First-principles data

At the SCAN level, SnHfCu (P63mc, #186) shows an electronic density of states near the Fermi level (within about 0.2 eV) of 0.320 states/eV per atom.

According to DFT-r2SCAN, SnInZn2Pd4 (P4/mmm, #123) has a volume per atom of 15.8 Å³/atom.

At the DFT-HSE06 level, hafnon (hafnium(IV) silicate) ([001] axis strained uniaxially by +1%) (remark: without LO-TO splitting) shows a highest optical phonon frequency at Γ of 1020 1/cm. Experimentally, unstrained HfSiO4 (I41/amd) has a highest zone-centre phonon of 1022 cm⁻¹ (powder, Raman spectroscopy).

At the DFT-r2SCAN level, Hf2MoC3 (P3m1, #156) shows a calculated density of 9.203 g/cm³, a mean nearest-neighbor separation of 2.061 angstrom, an a of 3.458 angstrom, a c of 8.522 angstrom and a mean distance d_avg of the 4 nearest atoms from the Hf site of 2.166 angstrom.

At the DFT-HSE06 level, Ti2PtAl3 (R-3m) shows a C33 of 331.6 GPa, a C44 of 105.9 GPa, a Hill-averaged Poisson ratio of 0.223, a polycrystalline longitudinal sound velocity of 6.601 km s⁻¹, a transverse acoustic velocity vT in polycrystalline form of 3.941 km s⁻¹ and a θD^el of 520.8 K.

According to DFT-PBEsol, Zn2CdCaTe4 (P-4m2, #115) has a minimum optical phonon frequency ω_min at the Γ point (imaginary modes negative) of 21.43 1/cm.

At the DFT-r2SCAN level, BiInO4 (C2/c, #15) shows a mean distance d_avg of the 8 nearest atoms from the In site of 2.367 angstrom.

According to DFT-PBEsol, InLiGeF6 (P312, #149) has a θD^el of 235.2 K.